Compound, Space group, System, Theory, Remark, Result, measured
orthorhombic ZnGeO3, Pnma, -, GGA-PBEsol, -, m_e* 0.22 m_e, -
cubic InBr, Pm-3m, -, LDA, -, direction-averaged hole mass m_h (harmonic mean) 0.115 m_e, -
CCl3F3Ge, C2/m, +2% uniaxial strain along [100], G0W0+BSE, -, ground-state direct-exciton binding energy 2.914 eV; lowest optically allowed excitonic transition energy 6.218 eV; BSE refractive index at 589 nm 1.533, -
tetragonal Fe7Pd, I4/mmm, -, EAM (force field), -, atomic volume 12.0 A^3/atom, -
Au3In, Pmmn, +0.75% shear strain between [010] and [100], PET-MAD-S 1.6 (machine-learned potential), -, strain energy 0.088 meV/atom; τ_shear 0.180 GPa, -
monoclinic Ag7Au, C2/m, -, vdW-DF3-opt2, -, average DOS within approximately ±0.2 eV of the Fermi level 0.247 states/eV per atom, -
monoclinic Ti5Pt3Ni2Ge5, C2, at 10 GPa, vdW-DF-cx, -, computed direct band gap 0.903 eV, -
tetragonal CaAl2S4, I422, -, evGW0@r2SCAN, -, computed band-gap energy 5.77 eV, "CaAl2S4 (Fddd): band gap = 4.83 eV (single crystal, 13 K, optical absorption)"
YNb2Al4, I4/mmm, -, HSE, -, computed band-gap energy 0.00 eV, -
cubic Mn4Co8ZnIn3, Pm-3m, under biaxial strain of -0.5% in the (110) plane, PET-OMat-S (machine-learned potential), -, atomic volume 12.7 A^3/atom, -
monoclinic ordered Mg0.5Zn0.375Cd0.125Se, C2, -, TM, -, direction-averaged hole mass m_h (harmonic mean) 0.412 m_e, -
tetragonal InB3P4, P-4m2, -, r²SCAN, -, computed direct band gap 0.187 eV, -
thortveitite-type In2Ge2O7, C2/m, -, GGA-PBEsol, -, direction-averaged hole mass m_h (harmonic mean) 1.269 m_e, -
trigonal ZrSe2O6, P-3m1, -, SevenNet-l3i5+D3(BJ) (machine-learned potential), -, atomic volume 16.6 A^3/atom, -
monoclinic AsNO, Cc, -, GGA-PBEsol, doubtful, direction-averaged hole mass m_h (harmonic mean) 2.096 m_e, -
tetragonal Co4Au5In, P4/mmm, in the Co4Pt5In lattice, HSE, doubtful: it relaxed to a cell whose proportions differ from the given one's by over 8%, average DOS within approximately ±0.2 eV of the Fermi level 0.357 states/eV per atom; spin polarization ratio near the Fermi energy -36.70 %; largest single-site spin moment (m_max) 2.345 μ_B, -